First-principles data

TiCo6Si6 (P-31m), Sb substituting for Si (site 1 of 3), 1 in 18
functional: PBEsol
lattice constant a: 4.835 Å
lattice constant c: 7.471 Å
mean distance from the doped site to its 6 nearest neighbours: 2.435 Å
change in volume per atom: 2.125 %

Ca$_4$Mg$_3$H$_{14}$ (#157)
functional: r²SCAN
lattice constant a: 6.206 Å
lattice constant c: 6.862 Å

Se$_2$S (#1)
functional: r²SCAN+D3(BJ)
lattice constant a: 5.599 Å
lattice constant b: 5.685 Å
lattice constant c: 5.724 Å

Hf$_2$N (#58)
functional: r²SCAN
lattice constant a: 5.183 Å
lattice constant b: 5.492 Å
lattice constant c: 3.229 Å

In3Ga2AsSb4 (P1), Si substituting for In (next to 1 As and 3 Sb), 1 in 9
functional: r²SCAN
lattice constant a: 4.408 Å
lattice constant b: 6.286 Å
lattice constant c: 11.78 Å
mean distance from the doped site to its 4 nearest neighbours: 2.595 Å
change in volume per atom: -0.745 %

ThMn$_{12}$ (#139), $\mathrm{Mo_{Mn}}$ (14-fold site), 1 in every 24 substituted
functional: PBEsol
remark: doubtful
lattice constant a: 8.358 Å
lattice constant c: 4.535 Å

ScPt$_6$Al (#123)
functional: r²SCAN
lattice constant a: 3.945 Å
lattice constant c: 7.831 Å

Nb3Au (P4/mmm), Ag substituting for Au, 1 in 8
functional: r²SCAN
lattice constant a: 3.379 Å
lattice constant c: 6.245 Å
mean distance from the doped site to its 14 nearest neighbours: 3.058 Å
change in volume per atom: 0.053 %

CrP$_2$ (#12)
functional: r²SCAN
lattice constant a: 8.130 Å
lattice constant b: 3.007 Å
lattice constant c: 7.059 Å
density: 5.037 g/cm³
mean distance to the nearest neighbour: 2.297 Å
β of the conventional cell: 119.5 °
experimental value: a = 8.213, b = 3.034, c = 7.098 Å (on the paper's own axes)

Ca2Ir3AuGe4 (P-4m2)
functional: r²SCAN
lattice constant a: 4.239 Å
lattice constant c: 10.29 Å

Sr2SeBr2, sheet
functional: HSE06
lattice constant a: 4.509 Å
height between the outermost atoms: 6.753 Å

La$_3$Pt$_8$Zn (#8)
functional: PBEsol
lattice constant a: 9.406 Å
lattice constant b: 5.431 Å
lattice constant c: 9.378 Å